DFT results

TaNb2Si6 in C222 by PBEsol+DMFT → highest long-lived on-site d-electron moment in the paramagnetic (PM) phase 0.091 μB, max. d-shell μ_inst 1.710 μB, mass enhancement m*/m 1.042
HfMoVTe6 in P3m1 by MS-PBEl (remark: doubtful: it includes the strain energy of another functional's geometry) → E_form -0.38 eV per atom
In₄BiAs₂Sb in C2, monoclinic by MACE-MPA-0 (machine-learned potential) → bulk elastic modulus 43 GPa
In₂Al₄As₅Bi in P3m1, trigonal, -2.25% biaxial strain parallel to (0001) by AM05 → E_strained − E_unstrained 11.04 meV/atom, average in-plane stress (σxx + σyy)/2 (tensile > 0) -3.066 GPa
Ta₅Mn₄Ir in P4/mmm, tetragonal, -1.2% axial strain in the [110] direction by r2SCAN → lattice constant a 3.025 Å, c-axis length 15.82 Å, density 15.11 g/cm3, average distance from each atom to its closest neighbor 2.628 Å, d_min(Ir–first shell) 2.788 Å, longest Ir–X distance (X = first-shell neighbor) 3.315 Å
Co₂AgSn₄ in R3̄m, rhombohedral by HSE06 → E_form 0.15 eV per atom
MgAg₂Sn in P4/mmm, tetragonal by RPA@r²SCAN → E_form -0.10 eV per atom
Cd₅Mg₂Te₇ in R3m, rhombohedral by M05-2X → theoretical direct band gap 4.120 eV
C₅H₁₁NO₅ in Cc, monoclinic by rev-vdW-DF2 → theoretical direct band gap 5.165 eV
Sc₃IrZn₂ in I4/mmm, tetragonal, I4/mmm ordering, 56% unlike pairs by PET-OMat-S (machine-learned potential) → E_form -0.63 eV per atom
Ir₅Co in Amm2, orthorhombic, 90° magnetic spiral by PBEsol (remark: doubtful) → E − E(parallel-spin start) 6.078 meV per Co atom
PtV₂S₆ in C2/m, monoclinic by SOGGA11 → theoretical bandgap 0.00 eV
D019 MoIr₃, -1.5% equibiaxial strain in (0001), other strain components zero by PBEsol → E_strained − E_unstrained 18.95 meV/atom, average in-plane stress (σxx + σyy)/2 (tensile > 0) -14.64 GPa
Pd₂CuIn in P4/mmm, tetragonal by MACE-MPA-0 (machine-learned potential) → E_form -0.40 eV per atom
LaY₂Co₂B₂O₃ in I4/mmm, tetragonal, +1% biaxial strain parallel to (001) by LDA → theoretical bandgap 0.00 eV
C8H12 in C2/c, at 2 GPa by r²SCAN+D3(BJ) → V/N 7.1 Å³ per atom [measured: C8H12 (C2/c) at ambient pressure: volume 7.89 Å³/atom (133 K, diffraction)]
NbP₂ in C2/m, monoclinic, -3% equibiaxial strain in (010), other strain components zero by r2SCAN → E_strained − E_unstrained 43.28 meV/atom, average in-plane stress (σxx + σyy)/2 (tensile > 0) -15.32 GPa
MoSn₂S₃Se₃ in R3, rhombohedral by r²SCAN+rVV10 → density 5.182 g/cm3, average distance from each atom to its closest neighbor 2.507 Å, lattice constant a 6.530 Å, c-axis length 17.35 Å, Mo-site bond length averaged over the 6 nearest neighbours 2.487 Å
Al₆Si₅ in R3̄c, rhombohedral, P = 5 GPa by r2SCAN → V/N 18.2 Å³ per atom
Sc₃Mn₂PtGe₃ in Amm2, orthorhombic, non-spin-polarized by r2SCAN → V/N 15.9 Å³ per atom
Cu₇Ge in Fm3̄m, cubic by PET-OMat-S (machine-learned potential) (remark: without LO-TO splitting) → top zone-centre optical mode 235 cm⁻¹
SnSb₃ in Pmm2, orthorhombic by PBEsol (remark: doubtful: it relaxed to a cell whose proportions differ from the given one's by over 8%) → E_form -0.01 eV per atom
RuBi₂O₆ in C2/m, monoclinic, -1.6% biaxial strain parallel to (100) by r2SCAN → theoretical bandgap 0.00 eV
CsMg₂Cd₂As₃ in Pmmm, orthorhombic by PBEsol → longitudinal acoustic velocity (polycrystalline average) 3.337 km s⁻¹, polycrystalline transverse sound velocity 1.947 km s⁻¹, Debye temperature derived from elastic moduli 215.6 K
LaCdGa in P63/mmc by HISS → V/N 25.7 Å³ per atom
CoRhCl₆ in R3̄, rhombohedral, P = 3 GPa by LDA → mean density of states in a window of roughly ±0.2 eV centred on EF 1.125 states/eV per atom, spin polarization P close to the Fermi level -27.51 %, max. atomic spin moment ms 2.194 μB
CsCdCO3H in P-6m2 by PBEsol → V/N 15.6 Å³ per atom
ordered In₀.₂₅Al₀.₇₅Sb₀.₅As₀.₅ in R3m, rhombohedral by MACE-MPA-0 (machine-learned potential) → V/N 27.8 Å³ per atom
LaIr₂Zn₂ in I4/mmm, tetragonal, sheared by +1.8% between the [100] and [001] axes by MACE-MPA-0 (machine-learned potential) → E_strained − E_unstrained 0.070 meV/atom, shear stress 0.083 GPa
CrRu2ZnHg in Pmmn by PET-OMat-S (machine-learned potential) → E_form 0.16 eV per atom
Tl₂WBr₆ in Fm3̄m, cubic, -2% biaxial strain parallel to (111) by PBEsol → mean density of states in a window of roughly ±0.2 eV centred on EF 0.950 states/eV per atom, E_strained − E_unstrained 3.323 meV/atom, average in-plane stress (σxx + σyy)/2 (tensile > 0) -1.008 GPa
Pd₂AuIn in P4₂/mmc, tetragonal by PBEsol → E_form -0.38 eV per atom